Computed values

GGA-PBEsol predicts that the TaSi3C4 (11-20) surface (P3m1, trigonal) (7.8 Å film) has a density of states within about 0.2 eV of the Fermi level of 0.166 states/eV per atom.

GGA-PBE predicts that the WC-type vanadium mononitride (11-20) surface (6.9 Å film) has a density of states within about 0.2 eV of the Fermi level of 0.695 states/eV per atom.

GGA-PBE predicts that a (001) slab of nickel germanide (about 9 Å thick, with Si for the outermost Ge) (remark: doubtful) has a density of states within about 0.2 eV of the Fermi level of 0.559 states/eV per atom.

LDA (VWN) gives zirconium ditelluride (P-3m1, trigonal) a density of states within about 0.2 eV of the Fermi level of 0.346 states/eV per atom and a mean Fermi velocity of 5.349 10⁵ m/s.

r²SCAN gives HfZrVN3 (P3m1) (remark: doubtful) a density of states within about 0.2 eV of the Fermi level of 0.500 states/eV per atom.

GGA-PBEsol gives a (010) slab of CoFe (about 10 Å thick ({110} on the underlying cubic axes), with W for the outermost Fe) a density of states within about 0.2 eV of the Fermi level of 1.239 states/eV per atom, a spin polarisation near the Fermi level of -47.26 % and a largest spin moment on one atom of 2.653 μB.

r²SCAN gives AlBNSb (P3m1, trigonal) a density of states within about 0.2 eV of the Fermi level of 0.075 states/eV per atom.

optB88-vdW gives CrB-type calcium monosilicide a density of states within about 0.2 eV of the Fermi level of 0.432 states/eV per atom.

LDA (VWN) predicts that the (110) surface of Mo (Im-3m) (11.1 Å film) has a density of states within about 0.2 eV of the Fermi level of 0.838 states/eV per atom.

GGA-PBE predicts that the ZrTiN2 (11-20) surface (P-6m2, hexagonal) (6.2 Å film) has a density of states within about 0.2 eV of the Fermi level of 0.557 states/eV per atom.

LDA gives a (110) slab of ScVSi4 (about 8 Å thick (on the ordered crystal's own axes)) a density of states within about 0.2 eV of the Fermi level of 0.663 states/eV per atom.

GGA-PBE gives MoSi2-type Hf2Cu (I4/mmm) a density of states within about 0.2 eV of the Fermi level of 0.512 states/eV per atom and a mean Fermi velocity of 3.874 10⁵ m/s.

r²SCAN gives a freestanding sheet of RhAsI (P3m1, trigonal) (1 layer) a density of states within about 0.2 eV of the Fermi level of 0.644 states/eV per atom.

r2SCAN+SOC gives the MnP-type rhodium germanide (001) surface (6.5 Å film) a density of states within about 0.2 eV of the Fermi level of 0.331 states/eV per atom.

GGA-PBE gives a freestanding sheet of PtCdSb3 (I4mm, tetragonal) (3 layers) a density of states within about 0.2 eV of the Fermi level of 0.512 states/eV per atom.

GGA-PBE predicts that the TiTaGe2 (010) surface (Amm2, orthorhombic) (7.5 Å film) has a density of states within about 0.2 eV of the Fermi level of 0.779 states/eV per atom.

LDA predicts that ZrTiSe4 (P2/m) has a density of states within about 0.2 eV of the Fermi level of 0.236 states/eV per atom.

optB88-vdW gives GeSi3C3Sn (P3m1, trigonal) a density of states within about 0.2 eV of the Fermi level of 0.154 states/eV per atom.

GGA-PBEsol gives Pt2GeSi (Pmma, orthorhombic) a density of states within about 0.2 eV of the Fermi level of 0.186 states/eV per atom.

GGA-PBEsol predicts that the (110) surface of MnCoAlSi (F-43m) (7.9 Å film) (remark: doubtful) has a density of states within about 0.2 eV of the Fermi level of 1.163 states/eV per atom.

GGA-PBEsol gives the (010) surface of PtGe2 (Pnnm) (6.2 Å film) a density of states within about 0.2 eV of the Fermi level of 0.484 states/eV per atom.

WC gives a (001) slab of LiZn (about 7 Å thick, with Cd for the outermost Li) (remark: doubtful) a density of states within about 0.2 eV of the Fermi level of 0.311 states/eV per atom.

revPBE gives the (111) surface of Co (Fm-3m) (10.2 Å film) a density of states within about 0.2 eV of the Fermi level of 1.096 states/eV per atom, a spin polarisation near the Fermi level of -73.30 % and a largest spin moment on one atom of 1.856 μB.

r²SCAN gives TaRu2Al (P4/mmm, tetragonal) a density of states within about 0.2 eV of the Fermi level of 0.201 states/eV per atom and a mean Fermi velocity of 5.235 10⁵ m/s.

GGA-PBEsol gives a (110) slab of lanthanum monoselenide (about 8 Å thick, with Pb for the outermost La) a density of states within about 0.2 eV of the Fermi level of 0.543 states/eV per atom.

GGA-PBEsol gives YFe2Si2 (I4/mmm, tetragonal) a density of states within about 0.2 eV of the Fermi level of 0.937 states/eV per atom.

GGA-PBE predicts that Ti2MoAl (Fm-3m, cubic) has a density of states within about 0.2 eV of the Fermi level of 0.707 states/eV per atom and a mean Fermi velocity of 3.152 10⁵ m/s.

revPBE gives the Au2CdHfSn2 (11-20) surface (R3m, rhombohedral) (9.2 Å film) a density of states within about 0.2 eV of the Fermi level of 0.542 states/eV per atom.

PW91 predicts that PtZnGa2Al2 (R3m, rhombohedral) has a density of states within about 0.2 eV of the Fermi level of 0.327 states/eV per atom.

revPBE gives the fluorite-type nickel disilicide (110) surface (11.4 Å film) a density of states within about 0.2 eV of the Fermi level of 0.251 states/eV per atom.

GGA-PBEsol predicts that the ScZn3 (0001) surface (P6_3/mmc, hexagonal) (6.5 Å film) (remark: doubtful) has a density of states within about 0.2 eV of the Fermi level of 0.301 states/eV per atom.

r²SCAN gives Mn3As2 (C2/m, monoclinic) a density of states within about 0.2 eV of the Fermi level of 0.553 states/eV per atom, a spin polarisation near the Fermi level of 10.62 % and a largest spin moment on one atom of 3.277 μB. In experiments on it, the ordered moment is 4.48 μB (for Mn, give or take 0.13, the largest of four Mn sites, at 3 K, by neutron diffraction, on a powder).